Simulation summary

compound	space group	case	observed	functional	remark	result
Ge2C	P-3m1, no. 164	-	-	PET-OMAD-S (machine-learned potential)	without LO-TO splitting	top optical phonon 655 cm-1
Ba2ZrTiO6	P4mm, no. 99	started as Cm	-	DFT-PBEsol	-	static permittivity 54
Sn4SeTe3	P4/mmm, no. 123	-4.5% biaxial strain in the (001) plane, other dimensions held	-	DFT (LDA)	-	computed band gap 0.0 eV
EuSn3	P4/mmm, no. 123	-	-	optB88-vdW+U	-	net moment 0.0 μB/atom
fluorite-type Al2Au	-	-	density = 7.5 g/cm³ (C1), a = 5.999 Å (XRD)	DFT (LDA)	-	density 7.897 g/cm³; mean distance to the nearest neighbour 2.578 Å; lattice constant a 5.954 Å; mean distance from the Au site to its 8 nearest neighbours 2.578 Å
Dy4Co3Ga16	P4/mmm, no. 123	-	-	DFT-PBE	-	lattice constant a 6.026 Å; lattice constant c 11.11 Å
NbMoCo4	F-43m	-	-	AM05	-	density of states within about 0.2 eV of the Fermi level 1.793 states/eV per atom
BaTiO3	Amm2, no. 38	-	BaTiO3 (P4mm): electron mass = 6.5 m_e (n-type)	SCAN	-	mean electron mass 0.75 m_e
W2Si3C5	I-4m2, no. 119	-	-	DFT-r2SCAN	doubtful: the average over energy may be far from the value at the Fermi level itself, and can even change the other way	density of states within about 0.2 eV of the Fermi level 0.309 states/eV per atom
TiNb3Al2C2	P-3m1, no. 164	+1% biaxial strain in the (0001) plane	-	DFT-PBEsol	-	density of states within about 0.4 eV of the Fermi level 0.391 states/eV per atom
InAl3N4	P3m1, no. 156	-	-	DFT-PBEsol	-	lowest optical phonon at the zone centre (negative if imaginary) 93.96 cm⁻¹; mean electronic relative permittivity 5.369
ZnCd3O4	P-43m, no. 215	+0.75% uniaxial strain along [001]	-	PBEsol+D3	-	volume 15 Å³/atom